Ni3Sn2Sb2 in C2/m (+2.25% shear strain between [010] and [100]) was studied in SevenNet-0 (machine-learned potential), where its energy relative to the unstrained cell equals 0.505 meV/atom and its shear stress equals 0.385 GPa.

Ba2AlTaO6 in Fm-3m was studied in DFT (PBEsol), where its density equals 7.681 g/cm³, its mean distance to the nearest neighbour equals 2.139 Å, its lattice constant a equals 7.939 Å and its mean distance from the Al site to its 6 nearest neighbours equals 1.968 Å.

MoOS in F-43m (+1.8% shear strain between [001] and [110]) was studied in PBE0@PBE, where its calculated band gap equals 2.65 eV.

CdHgMg2Se4 in Pmm2 was studied in DFT (PBE), where its volume equals 28.5 Å³ per atom.

Within PET-OMat-S+D3(BJ) (machine-learned potential), MgZnO2 in Cm (-3% biaxial strain in the (001) plane) is found to have an energy relative to the unstrained cell of 12.63 meV/atom and a mean in-plane stress, positive in tension of -5.702 GPa.

trigonal Te in P3221 (+1.6% uniaxial strain along [1-100]) was studied in revPBE (remark: doubtful: the differences between the cells may be largely numerical noise or rounding; without LO-TO splitting), where its highest zone-center phonon equals 138 cm⁻¹. When unstrained Te (trigonal, P3121) is measured, the highest zone-centre phonon is 140 cm⁻¹ (300 K, Raman scattering).

Ba2ZrSnO6 in P4/mmm (-2.4% biaxial strain in the (001) plane) was studied in DFT (PBEsol) (remark: doubtful), where its hole mass (harmonic mean over directions) equals 1.415 m_e.

rutile-type CoF2 (+0.8% biaxial strain in the (001) plane) was studied in r²SCAN+rVV10, where its largest spin moment on one atom equals 2.616 μB, its energy relative to the unstrained cell equals 0.688 meV/atom and its mean in-plane stress, positive in tension equals 1.197 GPa. Experiment gives unstrained CoF2 (rutile, P42/mnm) an ordered moment of 2.57 μB (powder, for Co, neutron diffraction).

Within DFT (PBEsol), a two-dimensional (2D) nanosheet of RhO2 (remark: without LO-TO splitting) is found to have a highest zone-center phonon of 559 cm⁻¹.

Within DFT (PBE), In2BAs3 in P3m1 is found to have a density of states within about 0.2 eV of the Fermi level of 0.068 states/eV per atom.

Hf4CN2 in Cmme was studied in PET-OMAD-S (machine-learned potential), where its bulk modulus equals 211 GPa.

Within DFT (PBE), AgBiO2 in Pmc21 is found to have a longest distance from Ag to its first shell of neighbours of 2.572 Å.

Within DFT (PBE), theta-Ni2Si (at 10 GPa) is found to have a volume of 10.5 Å³ per atom. In the lab, Ni2Si (P63/mmc) at ambient pressure shows a volume of 10.51 Å³/atom (diffraction).

Within DFT (PBEsol), SbIn in C2/m (on the lattice of AgIn) is found to have a mean distance to the nearest neighbour of 2.881 Å and a mean distance from the Sb site to its 12 nearest neighbours of 3.062 Å.

Within vdW-DF-cx, H4NF in P63mc is found to have a volume of 10.0 Å³ per atom. As measured, H4NF (P63mc) has a volume of 10.17 Å³/atom (diffraction).

Within HSE06 hybrid DFT, Pb2TiRuO6 in Pmm2 (-0.8% biaxial strain in the (001) plane) is found to have a largest spin moment on one atom of 1.101 μB.

Hf3Ta2 in P3m1 was studied in RPBE, where its density of states within about 0.2 eV of the Fermi level equals 1.313 states/eV per atom.

GaPO4 in I-4 (+1.2% uniaxial strain along [110]) was studied in r2SCAN meta-GGA, where its volume equals 15.1 Å³ per atom. When unstrained GaPO4 (P3121) is measured, the volume is 12.60 Å³/atom (173 K, diffraction).

A two-dimensional (2D) nanosheet of TiOCl (+2.4% biaxial strain in its plane) was studied in DFT (PBEsol), where its calculated band gap equals 0.00 eV.

Within DFT (PBEsol), cubic CaTiO3 in Pm-3m is found to have a Poisson's ratio (Hill average) of 0.255, a longitudinal speed of sound in a polycrystal of 9.211 km/s, a transverse speed of sound in a polycrystal of 5.281 km/s and an elastic Debye temperature of 776.9 K. As measured, CaTiO3 (perovskite, Pnma) has a Poisson's ratio of 0.25, a longitudinal speed of sound of 8.84 km/s (isotropic aggregate), a transverse speed of sound of 5.07 km/s (isotropic aggregate) and a Debye temperature of 750 K (from elastic constants, from room-temperature mean sound velocity).

Within LDA (VWN), face-centered cubic Hf (remark: doubtful: it includes the strain energy of another functional's geometry) is found to have an energy relative to the hcp structure of 69.38 meV/atom.

rock-salt SnSe in Fm-3m was studied in r2SCAN meta-GGA, where its bulk modulus equals 54 GPa. As measured, SnSe (Pnma) has a bulk modulus of 31 GPa (isothermal).

Within DFT (PBEsol), Ga2Al2N3As in Pm (+2% uniaxial strain along [100]) is found to have a lattice constant a of 5.588 Å, a lattice constant b of 3.323 Å, a lattice constant c of 5.823 Å, a density of 4.767 g/cm³, a mean distance to the nearest neighbour of 1.989 Å and a shortest distance from Al to its first shell of neighbours of 1.851 Å.

Within r²SCAN+D3(BJ), Cu5FBr4 in I4/mmm (remark: doubtful) is found to have a density of states within about 0.2 eV of the Fermi level of 0.038 states/eV per atom.